First-principles data

Al₁₆Hf₇PO₃₉N [P1]; r2SCAN0; calculated bandgap 6.77 eV
Cu₂WO₄(100) surface [C2], on: cation; r2SCAN meta-GGA; E_ads(CO) on a metal or metalloid ion -1.42 eV; E_ads(H₂O) on a metal or metalloid ion -0.59 eV; ΔΔE_ads(CO − H₂O) at a metal/metalloid ion site -0.83 eV
Ce₅Cu₂Th₂O₁₆ [Fddd]; r2SCAN+U; V/N 13.4 Å^3/atom
InV₅O₈ [C2/m]; r2SCAN meta-GGA; ΔHf -2.38 eV/atom
LiMn₆Si₆ [P6/mmm]; r2SCAN meta-GGA; mass per unit volume 4.95 g/cm3; E_compound − E_competing phases 83 meV per atom; atomization energy per atom 4.01 eV/atom; DOS(EF) 0.34 per eV per atom
SiS [Pnma], no spin; r2SCAN+rVV10; ΔHf -0.12 eV/atom
Hg3(BF4)2F4 [P-1]; HSE06+D3; calculated bandgap 3.73 eV
Sn₂Ta₂O₇ [C2/c]; r2SCAN meta-GGA; V/N 15.2 Å^3/atom; vs lab value: Sn2Ta2O7 (Fd-3m): volume = 13.04 Å³/atom (diffraction)
Rb₂ZnSiH₆(0001) surface [P6₃mc]; r2SCAN meta-GGA; surface energy σ 0.09 J/m2
pyrite-type germanium(IV) oxide; HSE06 hybrid DFT; ΔHf -1.45 eV/atom; vs lab value: GeO2 (phase not stated): formation enthalpy = -538 kJ/mol (298 K)
Bi₂ZnO₄(112) surface [P4/ncc]; r2SCAN meta-GGA; surface energy σ 0.46 J/m2
BeSiAsP [Cc]; G₀W₀@r2SCAN (with r2SCAN's spin-orbit coupling added); calculated direct QP gap (G₀W₀+SOC) 1.93 eV; calculated ΔEg (direct minus fundamental, SOC-corrected G0W0) 0.00 eV
Ba₅Nb₅O₁₄ [P2/m]; r2SCAN meta-GGA; ΔHf -2.97 eV/atom
CsBa₄Ge₃(102) surface [I4/mcm]; r2SCAN+rVV10; surface energy σ 0.54 J/m2
Al2Ge5O13 [C2/c], gap: G0W0, wavelength: 589, thickness: 500; an independent-particle absorption spectrum (r2SCAN+rVV10, shifted to G0W0's gap); calculated absorption onset relative to the band gap 0.07 eV; index of refraction n for 589 nm light 1.85; refractive-index anisotropy at 589 nm 0.044
Sr₃SbAs [Pnma]; r2SCAN+rVV10; V/N 37.4 Å^3/atom
Sr₂₁B₆N₂₀ [Pm]; r2SCAN meta-GGA; net spin moment 0.00 μ_B/atom
LiBi3O3SICl [P21/m]; r2SCAN+rVV10; V/N 20.0 Å^3/atom
ScZrInB₃ [P3̄m1]; r2SCAN meta-GGA; mass per unit volume 5.87 g/cm3; E_compound − E_competing phases 76 meV per atom; atomization energy per atom 5.92 eV/atom; DOS(EF) 0.43 per eV per atom
NaWO₃(100) surface [C2/m]; r2SCAN meta-GGA; WF 2.68 eV
Y₃NiSb₃ [P4/nmm]; r2SCAN meta-GGA; ΔHf -1.18 eV/atom
Li₂PdSn [F4̄3m]; r2SCAN meta-GGA; V/N 15.9 Å^3/atom
zircon-type yttrium vanadate; r2SCAN meta-GGA; calculated direct band gap 3.34 eV; vs lab value: optical gap = 4.0 eV (absorption edge, approximate)
Mg₄TiN₄ [Cmcm]; HSE06 hybrid DFT; calculated direct band gap 3.12 eV